Within BEEF-vdW, B$_2$AsSb (R3m) (remark: without LO-TO splitting) is found to have a highest zone-center phonon of 661 cm-1.

Within HSE06, zinc-blende ZnSe (uniaxial strain ∥ [111]: +3%) is found to have a theoretical band gap of 2.27 eV. Experiment gives ZnSe (F-43m) a band gap of 2.7 eV (p-type).

Within r2SCAN, Lu$_2$Si$_2$Se$_7$ (C2/m) is found to have a formation energy of -1.01 eV/atom.

Within PET-OMat-S (machine-learned potential), ordered ScTe$_{0.5}$S$_{0.5}$ (R3m) (remark: without LO-TO splitting) is found to have a highest zone-center phonon of 323 cm-1.

intermetallic Mn$_2$CoGa (F$\bar{4}$3m) ((111) biaxial strain, ε = +0.8%) was studied in r2SCAN, where its magnetic moment equals 2.00 μB/atom. In the lab, unstrained Mn2CoGa (F-43m) shows a saturation moment per atom of 0.525 μB (5 K, magnetometry).

Within r2SCAN, intermetallic CaY$_2$Cu$_2$Au (I4mm) is found to have a volume of 22.0 Å³/atom.

δ-Al$_3$Pd$_2$ ((11$\bar{2}$0) biaxial strain, ε = +2%) was studied in r2SCAN, where its strain normal to the (11-20) plane equals -1.592 %.

HfZr$_3$Ti$_2$N$_6$ (hafnium zirconium titanium nitride) (P$\bar{3}$m1) was studied in r2SCAN+SOC, where its volume equals 11.1 Å³/atom.

Within PET-OMAD-S (machine-learned potential), CdGeAs$_2$ (P$\bar{4}$m2) (remark: without LO-TO splitting) is found to have a highest zone-center phonon of 261 cm-1. Experiment gives CdGeAs2 (I-42d) a highest zone-centre phonon of 273.7 cm⁻¹ (room-temperature micro-Raman).

Within rev-vdW-DF2, wurtzite HgS is found to have a lowest optical phonon at the zone centre (negative if imaginary) of 19.85 cm⁻¹.

intermetallic Ba$_3$Mg$_2$ (P$\bar{3}$m1) was studied in r2SCAN, where its volume equals 49.6 Å³/atom.

MoSTe (R3m) ((0001) biaxial strain, ε = -1%) was studied in PET-OMAD-S+D3(BJ) (machine-learned potential), where its volume equals 18.7 Å³/atom.

Within MACE-MPA-0 (machine-learned potential), HfBaAs$_2$O$_8$ (C2/m) is found to have a volume of 16.7 Å³/atom.

Nb$_2$MoTaTi$_2$C$_6$ (C2) was studied in r2SCAN, where its density of states within about 0.4 eV of the Fermi level equals 0.326 states/eV per atom.

Within BEEF-vdW, MgZn$_4$HgO$_6$ (magnesium zinc mercury oxide) (C2) is found to have a theoretical band gap of 0.20 eV.

Within r2SCAN+D3(BJ), ScInS$_3$ (scandium indium sulfide) (P2$_1$/m) (uniaxial strain ∥ [010]: +0.75%) is found to have a lowest optical phonon at the zone centre (negative if imaginary) of 27.96 cm⁻¹.